Simulation summary

At the r²SCAN level, RhPd2Pt6 (Immm) shows a mean atomic volume of 15.0 Å³ per atom.
According to GGA-PBEsol, AgBaP (P6_3/mmc) has a mean atomic volume of 25.0 Å³ per atom. Experimentally, it has a volume of 25.76 Å³/atom (diffraction).
According to PET-OMAD-S+D3(BJ) (machine-learned potential), ZnHgPbS3 (C2) has a mean atomic volume of 21.0 Å³ per atom.
At the GGA-PBEsol level, Hf3Ru2Ga (P4/mmm) shows a mean atomic volume of 17.0 Å³ per atom.
At the r²SCAN level, Fe2TiZrH2 (C2/m) (remark: doubtful: the cells may be in different spin or electronic states, so their differences needn't come from the stated change) shows a mean atomic volume of 10.2 Å³ per atom.
At the optPBE-vdW level, PdBaSeS (P2_1/m) shows a mean atomic volume of 27.5 Å³ per atom.
According to PET-OMat-S (machine-learned potential), VTaGe (P4/nmm) has a mean atomic volume of 15.4 Å³ per atom.
At the r²SCAN level, Mo4ZrHfO16 (C2) shows a mean atomic volume of 12.9 Å³ per atom.
According to GGA-PBEsol, Ti2MoCo (P4/mmm) has a mean atomic volume of 14.0 Å³ per atom.
According to GGA-PBEsol, GaAl3As3Sb (Cm) has a mean atomic volume of 24.3 Å³ per atom.
At the r²SCAN level, Ba2InGaBi2 (Pm) shows a mean atomic volume of 36.0 Å³ per atom.
At the GGA-PBEsol level, Al2PAs (P-1) shows a mean atomic volume of 16.9 Å³ per atom.
According to r²SCAN, V3Cr6Mo3Ge4 (P1) has a mean atomic volume of 12.9 Å³ per atom.
According to HSE, Nb2TaSr4LiO12 (I4/mmm) has a mean atomic volume of 13.0 Å³ per atom.
At the GGA-PBEsol level, Zr2C (P-3m1) shows a mean atomic volume of 16.9 Å³ per atom.
At the HSE level, Zr8OsRu (P-1) shows a mean atomic volume of 20.7 Å³ per atom.
At the MACE-MPA-0 (machine-learned potential) level, Ba2SrSnO (P4/mmm) shows a mean atomic volume of 31.6 Å³ per atom.
At the r²SCAN level, Sn6Ni4Y (I-42m) shows a mean atomic volume of 19.4 Å³ per atom.
According to r²SCAN, Bi3Zn3MgK (R3m) has a mean atomic volume of 29.3 Å³ per atom.
According to r2SCAN+D3(BJ), AlOCl (Pca21) has a mean atomic volume of 18.4 Å³ per atom. Measurements on AlOCl (Pmmn) find a volume of 16.71 Å³/atom (diffraction).
According to r2SCAN+rVV10, Al2YLa (P4/mmm) has a mean atomic volume of 25.2 Å³ per atom.
According to r²SCAN, WZnSe4 (Pnc2) has a mean atomic volume of 21.7 Å³ per atom.
According to r²SCAN, Ga2Ca5N4 (Cmce) has a mean atomic volume of 17.4 Å³ per atom.
According to r²SCAN, GaAl4P2As3 (Imm2) has a mean atomic volume of 21.8 Å³ per atom.
At the PET-MAD-S 1.6 (machine-learned potential) level, RhPt5 (Cmmm) shows a mean atomic volume of 15.1 Å³ per atom.
At the MACE-MPA-0 (machine-learned potential) level, Na2RbH3 (Immm) shows a mean atomic volume of 18.5 Å³ per atom.
According to EAM (force field), TiAgAl3 (P3m1) has a mean atomic volume of 19.9 Å³ per atom.
According to GGA-PBEsol, Ti3SiO8 (P3m1) has a mean atomic volume of 22.3 Å³ per atom.
At the MACE-MPA-0 (machine-learned potential) level, Ba2Sn3O8 (C2/m) shows a mean atomic volume of 16.8 Å³ per atom.
According to PET-MAD-S 1.6 (machine-learned potential), ScTe4 (P4/mcc) has a mean atomic volume of 32.0 Å³ per atom.
At the SevenNet-0 (machine-learned potential) level, KAuC2 (P42/mmc) shows a mean atomic volume of 26.7 Å³ per atom.
According to GGA-PBEsol, Mg2HfGa5 (I4/mmm) has a mean atomic volume of 17.2 Å³ per atom.